L10 NiFe | GGA-PBEsol | V/N: 10.8 Å3/atom; vs experiment: volume 11.49 Å³/atom (diffraction)
FeS in P4/nmm | r²SCAN (remark: not the ground state; doubtful: it relaxed to a cell whose proportions differ from the given one's by over 8%) | V/N: 16.8 Å3/atom; vs experiment: volume 17.03 Å³/atom (298 K, diffraction)
cesium tetrachlorochromate(II) (Cs₂CrCl₄) in I4/mmm, no. 139, -1% biaxial strain parallel to (001) | SevenNet-l3i5 (machine-learned potential) | V/N: 32.1 Å3/atom
dhcp palladium in P6₃/mmc, no. 194 | PET-OMat-S (machine-learned potential) | V/N: 15.4 Å3/atom; vs experiment: Pd (Fm-3m): volume 14.71 Å³/atom (diffraction)
GaBNSb in P6̄m2, no. 187, under 1 GPa | PBE+D3(BJ) | V/N: 18.7 Å3/atom
RbAgO in I4/mmm, -0.5% biaxial strain in the (001) plane | r²SCAN | V/N: 24.2 Å3/atom; vs experiment: unstrained RbAgO (I4/mmm): volume 23.74 Å³/atom (diffraction)
ordered Hf₀.₆Zr₀.₄N in C2/m, no. 12, +4.5% biaxial strain parallel to (001) | SevenNet-l3i5 (machine-learned potential) | V/N: 12.5 Å3/atom
HfZr₂NbO₈ in P4̄m2, no. 115 | PET-OMAD-S (machine-learned potential) | V/N: 10.8 Å3/atom